According to HISS, anti-ReO3 Cu3N (remark: without LO-TO splitting) has a highest-frequency Γ mode without LO–TO splitting of 682 cm-1. In the lab, Cu3N (cubic anti-ReO3, Pm-3m) shows a highest zone-centre phonon of 629.1 cm⁻¹ (film, FTIR reflectivity and transmissivity). According to PBEsol, Sc3HfSn2N2 (P3m1) has a lowest ω_opt(Γ) (< 0 if imaginary) of 63.82 cm-1, an ab-plane electron-phonon resistivity at 300 K of 12.40 micro-ohm cm, a c-axis resistivity due to electron-phonon scattering at 300 K of 72.94 micro-ohm cm, a total EPC strength λ of 0.253 and an electron mean free path at 300 K of 10.48 nm. According to DD-RSH-CAM, MgSiO3 (R32) (4 GPa) has a theoretical electronic band gap of 9.54 eV. Measurements on MgSiO3 (enstatite, Pbca) at ambient pressure find a band gap of 8.8 eV (300 K, normal-incidence specular reflectance). According to optB86b-vdW, SrRhZn (Imma) has a formation energy of -0.36 eV per atom. According to HSE06, YScN2 (Pmmn) ((001) in-plane biaxial strain of +0.75%) has a theoretical Eg (direct) of 0.994 eV. According to DD-PBE0+SOC, CaMoO4 (P2/c) has a theoretical Eg (direct) of 5.197 eV. In experiments on CaMoO4 (I41/a), the band gap is 3.87 eV (powder, optical band gap). According to PBEsol, TaIr5 (Cmmm) has a lowest ω_opt(Γ) (< 0 if imaginary) of 121.1 cm-1. According to PBEsol, Mg3Ti2Ru (P4/mmm) (remark: without LO-TO splitting) has a highest-frequency Γ mode without LO–TO splitting of 285 cm-1. According to r²SCAN, CrB-type ZrAl (Cmcm) (remark: doubtful) has a ⟨vF⟩ of 4.574 10⁵ m/s. At the HSE06 level, NbO (P4/nmm) (constrained to the VO lattice) shows a theoretical electronic band gap of 0.00 eV. In experiments on unstrained NbO (phase not stated), the band gap is 0 eV (a metal, no gap). According to HISS, Mg2AgGaTe4 (I-42m) ([001] axis strained uniaxially by +4.5%) (remark: without LO-TO splitting) has a highest-frequency Γ mode without LO–TO splitting of 266 cm-1. At the optPBE-vdW level, InAlSb2 (R3m) (remark: without LO-TO splitting) shows a highest-frequency Γ mode without LO–TO splitting of 302 cm-1. At the LDA level, ZrNi2P2 (P-3m1) shows a volume per atom of 13.7 Å³ per atom. At the PBEsol level, IrPt4 (I4/m) (remark: without LO-TO splitting) shows a highest-frequency Γ mode without LO–TO splitting of 180 cm-1. At the SevenNet-l3i5+D3(BJ) (machine-learned potential) level, Al5PAsSb3 (Imm2) shows a polycrystalline shear modulus in the Voigt-Reuss-Hill approximation of 24.07 GPa, a Hill Young's modulus EH of 64.35 GPa, a Poisson's ratio (Voigt–Reuss–Hill average) of 0.337, a theoretical Vickers hardness (Hv, empirical model) of 3.634 GPa, a longitudinal sound speed in the polycrystalline material of 5.016 km/s and a S-wave velocity of the polycrystalline material of 2.488 km/s. According to AM05, PbGe2Si7 (R3m) has an average DOS within approximately ±0.2 eV of the Fermi level of 0.112 states/eV per atom. At the rVV10 level, MgAsSe3 (R-3) shows a formation energy of -0.47 eV per atom. According to DD-r2SCANH, Cd2Ga2O5 (R3m) has a theoretical electronic band gap of 1.91 eV. According to PBEsol+DMFT, SrNiGe (P4/nmm) has a largest local d moment surviving at long times in the paramagnet of 0.093 μB, a largest unscreened (instantaneous) d-shell local moment of 0.977 μB and an effective mass enhancement of 1.195. According to PBEsol, Na3H2At (I4/mmm) (+1% biaxial strain in the (001) plane) has an E_strained − E_unstrained of 0.617 meV/atom and an average in-plane stress (tensile positive) of 0.520 GPa. At the PBEsol level, CdIn2SiO6 (R3) ((0001) in-plane biaxial strain of +0.75%) (remark: without LO-TO splitting) shows a highest-frequency Γ mode without LO–TO splitting of 670 cm-1. According to r²SCAN, HfTaN (P3m1) has an average DOS within approximately ±0.2 eV of the Fermi level of 0.215 states/eV per atom, a ⟨vF⟩ of 5.110 10⁵ m/s, an intraband plasma frequency ωp (isotropic average) of 3.579 eV, a bare in-plane plasma frequency ωp,ab of 3.287 eV, an intraband plasma energy for polarisation parallel to the c axis of 4.100 eV and a direction-averaged ρλ of 24.18 10⁻¹⁶ Ω m². According to SOGGA, Mg3Mo2WRh6 (Cmmm) has an average DOS within approximately ±0.4 eV of the Fermi level of 0.612 states/eV per atom and a mixing energy relative to MgWRh2 and MgMoRh2 in the P4/mmm structure of -2.415 meV/atom. According to r²SCAN, ZnInAsSe (R3m) ((0001) in-plane biaxial strain of -0.5%) has a theoretical electronic band gap of 0.60 eV.